First-principles data

[HSE06] O5 Sc2 Ti1 (Cmc21): D_calc = 3.618 g/cm3, mean nearest-neighbor separation = 1.930 angstrom, cell length a = 14.66 angstrom, unit cell dimension b = 5.083 angstrom, c = 5.367 angstrom, average distance from the Ti site to its 4 nearest neighbors = 1.801 angstrom
[GGA-PBEsol] In1 N4 Sc2 Y1 (R3m): D_calc = 5.921 g/cm3, mean nearest-neighbor separation = 2.284 angstrom, cell length a = 3.278 angstrom, c = 31.61 angstrom, average distance from the In site to its 6 nearest neighbors = 2.324 angstrom
[GGA-PBEsol] Au1 Ga1 Se1 Te1 (Cc): D_calc = 7.359 g/cm3, mean nearest-neighbor separation = 2.525 angstrom, cell length a = 8.545 angstrom, unit cell dimension b = 8.507 angstrom, c = 7.197 angstrom, lattice parameter β (conventional cell) = 125.3 °
[r²SCAN] Mg4 S1 Se3 (Pm-3m), -1% uniaxial strain along [001]: D_calc = 3.882 g/cm3, mean nearest-neighbor separation = 2.673 angstrom, shortest bond length from Mg to its first coordination sphere = 2.673 angstrom, first-shell Mg bond distance (max.) = 2.706 angstrom, average transverse strain = 0.236 %
[r²SCAN] Hf1 Nb3 P2 (I4mm): D_calc = 8.734 g/cm3, mean nearest-neighbor separation = 2.611 angstrom, cell length a = 3.762 angstrom, c = 13.95 angstrom, mean first-shell distance ⟨R⟩ for the Nb site = 2.679 angstrom
[r²SCAN] ScRh3 (Pm-3m): D_calc = 9.929 g/cm3, mean nearest-neighbor separation = 2.755 angstrom, cell length a = 3.896 angstrom, average distance from the Sc site to its 12 nearest neighbors = 2.755 angstrom [experiment: a = 3.9 Å (diffraction)]
[HSE06] K1 Sb1 Sr1 (P4/nmm): D_calc = 3.098 g/cm3, mean nearest-neighbor separation = 3.370 angstrom, cell length a = 5.630 angstrom, c = 8.403 angstrom, average distance from the Sr site to its 4 nearest neighbors = 3.313 angstrom
[r²SCAN] Sc3SiTeSe (Imm2): D_calc = 4.601 g/cm3, mean nearest-neighbor separation = 2.719 angstrom, average distance between Se and its 6 nearest neighbours = 2.822 angstrom, average distance between Te and its 6 nearest neighbours = 2.913 angstrom
[r²SCAN] RbK4AuP2 (R-3m): D_calc = 3.400 g/cm3, mean nearest-neighbor separation = 3.016 angstrom, cell length a = 5.632 angstrom, c = 26.72 angstrom, mean first-shell distance ⟨R⟩ for the P site = 2.399 angstrom
[GGA-PBEsol] Co5 Ni1 (P4/mmm): D_calc = 9.399 g/cm3, mean nearest-neighbor separation = 2.443 angstrom, cell length a = 2.448 angstrom, c = 10.41 angstrom, average distance from the Co site to its 12 nearest neighbors = 2.449 angstrom
[r²SCAN] C6 Nb3 Ta2 W1 (P3m1): D_calc = 11.23 g/cm3, mean nearest-neighbor separation = 2.218 angstrom, cell length a = 3.150 angstrom, c = 15.43 angstrom, average distance from the W site to its 6 nearest neighbors = 2.195 angstrom
[r²SCAN] Pt1 Sc1 Zn2 (Fm-3m): D_calc = 10.10 g/cm3, mean nearest-neighbor separation = 2.706 angstrom, cell length a = 6.248 angstrom, average distance from the Pt site to its 12 nearest neighbors = 2.845 angstrom
[r²SCAN] NbV2Si6 (C222): D_calc = 5.060 g/cm3, mean nearest-neighbor separation = 2.489 angstrom, cell length a = 4.657 angstrom, unit cell dimension b = 7.991 angstrom, c = 6.407 angstrom, average distance from the Nb site to its 10 nearest neighbors = 2.639 angstrom
[HSE06] RbSbO2 (C2/c): D_calc = 4.549 g/cm3, mean nearest-neighbor separation = 2.183 angstrom, cell length a = 8.047 angstrom, c = 5.580 angstrom, lattice parameter β (conventional cell) = 123.8 °, average distance from the Rb site to its 6 nearest neighbors = 3.061 angstrom
[r²SCAN] Al1 Ge1 Si1 Zr2 (Imm2): D_calc = 5.833 g/cm3, mean nearest-neighbor separation = 2.606 angstrom, cell length a = 3.869 angstrom, unit cell dimension b = 7.939 angstrom, c = 5.748 angstrom, average distance from the Zr site to its 8 nearest neighbors = 2.875 angstrom
[GGA-PBEsol] FeBe3 (P4/mmm) (remark: not the ground state): D_calc = 4.170 g/cm3, mean nearest-neighbor separation = 2.253 angstrom, cell length a = 3.186 angstrom, c = 3.252 angstrom, average distance from the Be site to its 12 nearest neighbors = 2.268 angstrom
[r²SCAN] Be1 Se2 Zn1 (R-3m): D_calc = 5.737 g/cm3, mean nearest-neighbor separation = 2.528 angstrom, cell length a = 3.611 angstrom, c = 17.86 angstrom, average distance from the Be site to its 6 nearest neighbors = 2.492 angstrom
[r²SCAN] Al3 Ru1 (C2/c): D_calc = 5.074 g/cm3, mean nearest-neighbor separation = 2.554 angstrom, cell length a = 5.203 angstrom, unit cell dimension b = 11.48 angstrom, c = 4.716 angstrom, lattice parameter β (conventional cell) = 122.2 °
[GGA-PBEsol] La2NiGa (Amm2): D_calc = 7.057 g/cm3, mean nearest-neighbor separation = 2.633 angstrom, cell length a = 4.232 angstrom, unit cell dimension b = 4.584 angstrom, c = 9.854 angstrom, average distance from the Ni site to its 2 nearest neighbors = 2.407 angstrom
[HSE06] CaCdAg4S4 (C2/m): D_calc = 5.768 g/cm3, mean nearest-neighbor separation = 2.669 angstrom, cell length a = 15.47 angstrom, unit cell dimension b = 4.171 angstrom, c = 7.151 angstrom, lattice parameter β (conventional cell) = 117.3 °
[GGA-PBEsol] TiCr3Al2 (P4/mmm): D_calc = 5.211 g/cm3, mean nearest-neighbor separation = 2.606 angstrom, cell length a = 3.013 angstrom, c = 9.047 angstrom, average distance from the Cr site to its 8 nearest neighbors = 2.610 angstrom
[GGA-PBEsol] Mo1 O4 W1 (P-421m): D_calc = 8.660 g/cm3, mean nearest-neighbor separation = 1.976 angstrom, cell length a = 4.909 angstrom, c = 5.472 angstrom, average distance from the Mo site to its 6 nearest neighbors = 2.042 angstrom
[GGA-PBEsol] Ge1 Mo1 Pt1 (P21/m): D_calc = 13.24 g/cm3, mean nearest-neighbor separation = 2.546 angstrom, cell length a = 4.150 angstrom, unit cell dimension b = 3.413 angstrom, c = 6.543 angstrom, lattice parameter β (conventional cell) = 100.2 °
[r²SCAN] Ag1 Ba1 O2 (Cmcm): D_calc = 6.407 g/cm3, mean nearest-neighbor separation = 2.323 angstrom, cell length a = 6.035 angstrom, unit cell dimension b = 9.171 angstrom, c = 5.192 angstrom, average distance from the Ag site to its 4 nearest neighbors = 2.187 angstrom